Simulation summary

[PET-OMat-S (machine-learned potential)] Ba2La2CuO6 (No. 139): bulk modulus K = 80 GPa
[r2SCAN+rVV10] Ag (Fm-3m): bulk modulus K = 113 GPa; vs measured: bulk modulus 100.7 GPa (298 K, isothermal)
[EAM (force field)] FeCoPd2 (Cmmm): bulk modulus K = 187 GPa
[GFN1-xTB (tight binding)] β-Si3N4 (No. 176), starting from the P63 structure: bulk modulus K = 199 GPa; vs measured: bulk modulus 225 GPa (β, ceramic, sintered with 2 wt% Al2O3 and 6 wt% Y2O3, over 99.5% dense)
[PET-OMat-S (machine-learned potential)] Mg2Co3Ni3C2 (No. 47): bulk modulus K = 185 GPa
[PET-MAD-S 1.6+D3(BJ) (machine-learned potential)] CsPbI3 (No. 221), pressurized to 2 GPa: bulk modulus K = 26 GPa; vs measured: CsPbI3 (Pnma) at ambient pressure: bulk modulus 14 GPa (powder, synchrotron XRD in a diamond anvil cell)
[r2SCAN] rock-salt PbTe (Fm-3m): bulk modulus K = 42 GPa; vs measured: bulk modulus 41.1 GPa (single crystal, 303.2 K, from single-crystal elastic constants)
[MEAM (force field)] NiFeCo (I4mm): bulk modulus K = 193 GPa; vs measured: NiFeCo (alloy, Fm-3m): bulk modulus 177 GPa (from single-crystal sound velocities)